DFT results

[GGA-PBEsol] GaSc4N5 (space group I-4): static dielectric constant κ = 13
[GGA-PBEsol] silver magnesium indium sulfide (AgMgInS3) (space group Cm, no. 8) (remark: doubtful): static dielectric constant κ = 9
[GGA-PBEsol] strontium stannate (space group Imma, no. 74), +4.5% shear, axes [001] and [100]: static dielectric constant κ = 19 [measured: unstrained SrSnO3 (perovskite, Pnma): static permittivity 18 (ceramic, 293 K, at 1 MHz)]
[GGA-PBEsol] cadmium sulfide (space group R3m, no. 160) (remark: doubtful): static dielectric constant κ = 10 [measured: CdS (P63mc): static permittivity 9.1]
[r2SCAN meta-GGA] KLiZnTe2 (space group Cm) (remark: doubtful): static dielectric constant κ = 10
[r2SCAN meta-GGA] indium vanadate (space group Cmcm, no. 63): static dielectric constant κ = 9
[GGA-PBEsol] Mg2SnGeN4 (space group Pc, no. 7): static dielectric constant κ = 10
[GGA-PBEsol] SrPbCdO2ICl (space group Cm, no. 8), using the CaPbCdO2ICl cell parameters: static dielectric constant κ = 15
[GGA-PBEsol] BeZn4Se2Te3 (space group Cm), at 2 GPa (remark: doubtful): static dielectric constant κ = 10
[GGA-PBEsol] zinc mercury sulfide (Zn4HgS5) (space group R3m, no. 160) (remark: doubtful): static dielectric constant κ = 11
[r2SCAN meta-GGA] barium yttrium copper selenide (BaYCuSe3) (space group Cmcm, no. 63), biaxially strained by -3% in the (001) plane: static dielectric constant κ = 14
[r2SCAN meta-GGA] CaF2 (space group Fm-3m): static dielectric constant κ = 7 [measured: static permittivity 6.8 (at 300 K, by the method of substitution, on single crystals)]
[GGA-PBEsol] scandium indium aluminum nitride (Sc2In2AlN5) (space group R-3m, no. 166): static dielectric constant κ = 36
[r2SCAN meta-GGA] zinc-blende calcium telluride, at 1.5 gigapascals: static dielectric constant κ = 6
[DFT-LDA] magnesium titanium oxide (Mg6TiO8) (space group Fm-3m, no. 225): static dielectric constant κ = 12
[GGA-PBEsol] Mg3Zn3HfO8 (space group C2/m): static dielectric constant κ = 19